First-principles data

We ran vdW-DF2 on rhombohedral ordered Rb0.8K0.2H (R-3m) and found that its computed E_g (direct) is 3.013 eV.
We ran HSE06 on CsPbCO3F (P-6m2) and found that its computed band gap is 4.74 eV. When it is measured, the band gap is 4.15 eV.
We ran PBEsol on hexagonal Nb2RuAl3 (P6_3/mmc) and found that its elastic tensor component C33 is 280.2 GPa, its elastic tensor component C44 is 107.8 GPa, its VRH Poisson's ratio is 0.274, its polycrystalline longitudinal elastic wave velocity v_l is 6.752 km s⁻¹, its speed of sound (shear waves, polycrystal) is 3.769 km s⁻¹ and its Θ_D (elastic) is 503.8 K.
When zinc-blende ZnO (+2.25% [110]/[001] shear strain) is calculated with HSE06, the absorption edge at α = 10 μm⁻¹ is 2.565 eV, the optical reflectivity at a wavelength of 589 nm is 14.99 %, the 589 nm refractive index is 2.264, the imaginary refractive index (589 nm) is 0.001, the 193 nm refractive index is 1.921 and the imaginary refractive index (193 nm) is 0.414. Experimentally, unstrained ZnO (hexagonal, P63mc) has a refractive index of 2.02 (anisotropic).
We ran MACE-MPA-0 (machine-learned potential) on cubic Sr2HfPtO6 (Fm-3m) and found that its volume per atom is 13.4 Å³/atom.
We ran PBEsol on monoclinic Pt2GaS3 (Cm) (with the lattice vectors of Ni2GaS3) and found that its electronic density of states near the Fermi level (within about 0.4 eV) is 0.329 states/eV per atom.
We ran SevenNet-l3i5 (machine-learned potential) on tetragonal YRh2P2 (P4/nmm) and found that its volume per atom is 16.2 Å³/atom.
We ran PET-OMAD-S+D3(BJ) (machine-learned potential) on trigonal ordered In0.5Al0.5P0.5As0.5 (P3m1) (+3% [1-100] uniaxial strain, lateral dimensions fixed) and found that its strain energy per atom is 7.222 meV per atom and its uniaxial stress σ (positive in tension) is 3.246 GPa.
When tetragonal Ti5Al11 (P4mm) is calculated with r2SCAN, the formation enthalpy is -0.45 eV atom⁻¹.
When hexagonal VCo6Ge6 (P6/mmm) is calculated with PET-OMat-S (machine-learned potential), the bulk elastic modulus is 170 GPa.
We ran MACE-MPA-0 (machine-learned potential) on trigonal Ag2Co2TiSe6 (P-31m) and found that its lowest ω_opt(Γ) (< 0 if imaginary) is -49.98 cm^-1.
When β-vanadium(V) oxide (P2_1/m) (+2% strain applied along the [010] axis) is calculated with r²SCAN+D3(BJ), the volume per atom is 11.2 Å³/atom. In the lab, unstrained V2O5 (Pmmn) shows a volume of 12.65 Å³/atom (diffraction).
When tetragonal RbKZrCl6 (I-4) is calculated with HSE06, the computed E_g (direct) is 5.102 eV.
We ran LAK on trigonal Ga6N2P3As (P3m1) and found that its computed band gap is 0.00 eV.
When orthorhombic TaRhCu2 (Pmmn) (with the lattice vectors of TaNiCu2) is calculated with PBEsol, the electronic density of states near the Fermi level (within about 0.2 eV) is 0.568 states/eV per atom.
We ran PBEsol on tetragonal ordered Si0.5Ge0.5S2 (I-4) (-1% (100) biaxial strain) (remark: doubtful) and found that its direction-averaged hole mass m_h (harmonic mean) is 1.042 mₑ.